DFT results

L10 iron platinum; HISS; density of states within about 0.2 eV of the Fermi level: 0.289 states/eV per atom; spin polarisation near the Fermi level: -38.56 %; largest spin moment on one atom: 3.534 μB; vs observed: ordered moment 2.8 μB (for Fe, by neutron diffraction, on a bulk sample)